First-principles data

[PBEsol] Mo3Ru2Cu3 (R32): bulk modulus = 232 GPa
[HSE06] VSiO2 (R-3m, rhombohedral): density of states within about 0.2 eV of the Fermi level = 0.492 states/eV per atom, mean Fermi velocity = 4.490 10⁵ m/s
[PBEsol+DMFT] CoPt6Sn (P4/mmm, tetragonal), -1% (001) biaxial strain: calculated band gap = 0.00 eV
[r2SCAN] Rb2TeBr2Cl2I2 (C2/m, monoclinic), uniaxially strained by -1.5% along [010]: volume = 37.5 Å³ per atom
[BEEF-vdW] RbCaCl3 (P4/mbm) (remark: doubtful): hole mass (harmonic mean over directions) = 1.946 m_e
[sX-LDA] W3Si5C8 (P3m1): calculated band gap = 0.00 eV
[HSE06+D3(BJ)] Zr4S2Se5Te (P3m1), -0.5% biaxial strain in the (0001) plane: calculated band gap = 0.00 eV
[r2SCAN+D3(BJ)] benzene (C6H6) (Pbca, orthorhombic), +1.5% (010) biaxial strain: calculated band gap = 4.66 eV [measured: unstrained C6H6 (Pbca): band gap = 7.6 eV (lower end of the quoted range of measured gaps)]